Calculated properties

WCl$_6$ in R$\bar{3}$, rhombohedral was studied in LAK, where its lattice parameter a equals 6.123 Å and its c equals 16.742 Å. As measured, it has a = 6.088, c = 16.68 Å (α).

rhombohedral LaAlO3 in R-3c was studied in r2SCAN0, where its lattice parameter a equals 5.338 Å and its c equals 13.040 Å. When LaAlO3 (R-3c) is measured, a = 3.792 Å (pseudocubic, 298 K, pseudocubic cell).

Within B3LYP, LiH in Fm-3m is found to have a lattice parameter a of 4.003 Å. In experiments on it, a = 4.085 Å (NaCl type, 300 K, 6Li isotope).

Within MS2, zincblende AlP is found to have a lattice parameter a of 5.470 Å. As measured, AlP (F-43m) has a = 5.45 Å (300 K).

In$_6$S$_7$ in P2$_1$/m, monoclinic was studied in HSEsol, where its lattice parameter a equals 9.047 Å, its unit-cell edge length b equals 3.864 Å, its c equals 17.132 Å and its angle between the a and c axes equals 101.85 °. In experiments on In6S7 (P21/m), a = 9.088 Å (on the paper's own axes).

L21 Ni$_2$TiSn was studied in BLYP, where its lattice parameter a equals 6.217 Å. Experimentally, it has a = 6.09 Å (L2_1).

Within HSE06+D3, CaMgSi in Pnma is found to have a lattice parameter a of 7.319 Å, a unit-cell edge length b of 4.362 Å and a c of 8.095 Å. As measured, it has a = 7.482, b = 4.432, c = 8.313 Å (on the paper's own axes).

Within r2SCAN+rVV10, zincblende HgSe is found to have a lattice parameter a of 6.144 Å. In the lab, it shows a = 6.084 Å (zincblende, 298 K).